| compound | space group | system | theory | remark | result | measured |
|---|---|---|---|---|---|---|
| Al4 As3 Ga1 P2 | R3m, rhombohedral | - | evGW@r²SCAN | - | computed minimum direct band gap 2.809 eV | - |
| C3 N6 Y2 | C2/m, monoclinic | -1.5% biaxial strain in the (001) plane | HSE | - | computed minimum direct band gap 3.761 eV; E_strained − E_unstrained 3.118 meV/atom; mean in-plane stress σ∥ (positive = tensile) -2.681 GPa | - |
| cubic perovskite SrHfO₃ | - | at 10 GPa | rSCAN | - | computed minimum direct band gap 4.667 eV | SrHfO3 (Pnma): band gap = 6.1 eV (film, spectroscopic ellipsometry) |
| B3 BeSe | - | -0.5% biaxial strain in the (001) plane | r²SCAN | - | computed minimum direct band gap 5.068 eV | unstrained BeSe (zincblende, F-43m): smallest direct gap = 5.5 eV (direct gap at zone centre) |
| Cd3 O6 Sn2 Zn1 | C2, monoclinic | - | GGA-PBEsol | - | computed minimum direct band gap 1.443 eV | - |
| Au2CdSiTe4 | I-4 | - | TASK | - | computed minimum direct band gap 0.428 eV | - |
| Hg4 Mg1 S1 Te4 | I4̄m2, tetragonal | - | HSE | - | computed minimum direct band gap 0.501 eV | - |
| ordered Sr₀.₈Ca₀.₂S | I4/mmm, tetragonal | - | r²SCANh | - | computed minimum direct band gap 3.538 eV | - |
| Cd1 S1 Se2 Zn2 | Cm, monoclinic | - | HSE | - | computed minimum direct band gap 2.110 eV | - |
| As2 Ba1 Be1 Sr1 | Cmc2₁, orthorhombic | - | r²SCAN | doubtful: the gap is so narrow that the bands may be crossed or inverted | computed minimum direct band gap 0.697 eV | - |
| Ca4 Ge1 Te5 | I4, tetragonal | - | HSE | - | computed minimum direct band gap 2.615 eV; hole eff. mass (directional harmonic avg.) 0.660 m₀ | - |
| wurtzite BN | - | +1.5% shear strain between [11-20] and [1-100] | HSE | - | computed minimum direct band gap 9.941 eV; E_strained − E_unstrained 1.756 meV/atom; shear stress 6.431 GPa | BN (hexagonal (layered), P63/mmc): smallest direct gap = 6.42 eV (film, 300 K, photocurrent excitation spectroscopy) |
| Ba2LaNbO6 | C2/m | +2% uniaxial strain along [010] | HSE | - | computed minimum direct band gap 4.640 eV | - |
| zinc-blende MgSe | F-43m | +3% biaxial strain in the (001) plane | HSE | - | computed minimum direct band gap 3.408 eV | unstrained MgSe (zinc blende, F-43m): band gap = 4.05 eV (300 K) |
| α-Hg₃S₂Cl₂ | - | - | HSE | - | computed minimum direct band gap 3.096 eV | optical gap = 3.2 eV |
| Cd5 Mg1 Te6 | C222, orthorhombic | +3% shear strain between [010] and [001] | HSE | - | computed minimum direct band gap 1.698 eV; E_strained − E_unstrained 1.980 meV/atom; shear stress 0.603 GPa | - |